CdIn4P4Se (R3m) by vdW-DF-cx => average volume per atom 26.7 A^3/atom
rhombohedral In2Ga3As2Sb3 (R3m, rhombohedral), (10-10) plane strained biaxially by -0.5% by PET-OMAD-S (machine-learned potential) => strain energy per atom 0.442 meV atom⁻¹, average of the two in-plane principal stresses (tension taken as positive) -0.485 GPa
hexagonal CsPbCO3F (P-6m2, hexagonal), (0001) plane strained biaxially by +0.5% by r²SCAN => strain energy per atom 0.272 meV atom⁻¹, average of the two in-plane principal stresses (tension taken as positive) 0.475 GPa
orthorhombic RuNi (Pmmn, orthorhombic) by AM05 => calculated E_gap 0.00 eV
ZnMoF6 (R-3) by PBEsol+DMFT => max. long-lived d moment (PM state) 1.871 μB, maximum equal-time d-shell moment 2.094 μB
MnFeZn4 (P4/mmm), +1.6% uniaxial strain along [100], other dimensions held by HISS => calculated E_gap 0.00 eV
r-BN (R3m, rhombohedral), at 1.5 gigapascals by rev-vdW-DF2 => lowest q = 0 optical phonon frequency ν_opt (minus sign if imaginary) 732.2 cm^-1
Ru7Co (Fm-3m) by HISS => lowest q = 0 optical phonon frequency ν_opt (minus sign if imaginary) 81.83 cm^-1
In4GaAl3As8 (I-4m2) by PET-MAD-S 1.6+D3(BJ) (machine-learned potential) (remark: without LO-TO splitting) => maximum zone-center phonon frequency (no LO-TO splitting) 349 cm^-1
BaAgGe (P-6m2) by SCAN => electronic density of states near the Fermi level (within about 0.2 eV) 0.781 states/eV per atom, mean Fermi velocity ⟨vF⟩ 3.759 10⁵ m/s
trigonal GaB2P3 (P3m1, trigonal) by r²SCAN => E_form -0.26 eV/atom
hexagonal CsNaTe (P-6m2, hexagonal) by DD-RSH-CAM => calculated min. direct gap 3.125 eV
cubic Fr2MoCuI6 (Fm-3m, cubic), at 1 gigapascals by r²SCAN (remark: not the ground state) => average volume per atom 37.0 A^3/atom
monoclinic AgBS2 (C2/c, monoclinic), (001) plane strained biaxially by -1% by rVV10 => calculated min. direct gap 1.763 eV
rhombohedral LaAgNiZn (R3m, rhombohedral) by PBEsol => E_form -0.24 eV/atom
rhombohedral Hg4Be3Se2Te5 (R3m, rhombohedral) by PBE0+SOC => calculated E_gap 0.64 eV
hexagonal Rb3AsO4 (P63, hexagonal) by PBEsol => me* 0.56 m0
TaMoN2 (P321) by PBEsol (remark: without LO-TO splitting) => maximum zone-center phonon frequency (no LO-TO splitting) 674 cm^-1
orthorhombic BaSi6N8O (Imm2, orthorhombic), at 3 gigapascals by HSE06+BSE => Eb (lowest direct exciton) 0.587 eV, lowest bright exciton energy 5.202 eV, index of refraction at 589 nm (excitons included) 2.103
Pb3Ge3S2Se2Te2 (Cm) by optB86b-vdW => average volume per atom 27.3 A^3/atom
orthorhombic MgHf2O5 (Cmcm, orthorhombic) by r²SCAN => static dielectric constant κ 11.7
tetragonal AgAlSnS4 (I-4, tetragonal), (001) plane strained biaxially by +1.6% by PET-OMat-S (machine-learned potential) => strain energy per atom 1.426 meV atom⁻¹, average of the two in-plane principal stresses (tension taken as positive) 0.605 GPa
Ti4CN3 (Pmmm), on the lattice of Hf4CN3 by r²SCAN => average nearest-neighbor distance 2.253 Å, mean Ti-site bond distance (CN = 6) 2.272 Å
tetragonal MoAuZn (P4mm, tetragonal) by r²SCAN => E_form 0.14 eV/atom
β-MnB, (100) plane strained biaxially by +2% by optB88-vdW => electronic density of states near the Fermi level (within about 0.2 eV) 0.509 states/eV per atom, electron spin polarization in an energy window around EF 28.92 %, largest local spin magnetic moment μ_spin 1.929 μB
monoclinic PbTi4O9 (C2, monoclinic) by r2SCAN+rVV10 => average volume per atom 13.5 A^3/atom
hexagonal Fe6BSi2 (P-62m, hexagonal) by HISS => electronic density of states near the Fermi level (within about 0.4 eV) 0.250 states/eV per atom, electron spin polarization in an energy window around EF -16.63 %, largest local spin magnetic moment μ_spin 2.796 μB
hcp Ag (P63/mmc), +1% biaxial strain in the (11-20) plane by EAM (force field) => average volume per atom 17.3 A^3/atom [experiment: unstrained Ag (P63/mmc): volume = 17.81 Å³/atom (diffraction)]
triclinic In2P2S2Te5Se (P1, triclinic), +1% strain along [010], no Poisson relaxation by r²SCAN (remark: doubtful) => static dielectric constant κ 12.4
tetragonal Rh3Al (P4/mbm, tetragonal) by r²SCAN => electronic density of states near the Fermi level (within about 0.4 eV) 0.797 states/eV per atom
tetragonal Mg3Y2Zr (P4/mmm, tetragonal) by PET-OMAD-S (machine-learned potential) => lowest q = 0 optical phonon frequency ν_opt (minus sign if imaginary) 90.22 cm^-1
rhombohedral AlP3 (R-3m, rhombohedral) by r²SCAN => lattice parameter a 7.141 Å, cell length c 9.306 Å, crystallographic density Dx 2.907 g cm⁻³, average nearest-neighbor distance 2.274 Å